How well do first-principles methods describe ZnC3O3N5H5 (Cc)?

Volume
- calculated, r2SCAN+rVV10: 9.39 Å³/atom
- measured: 9.62 Å³/atom (296 K, diffraction)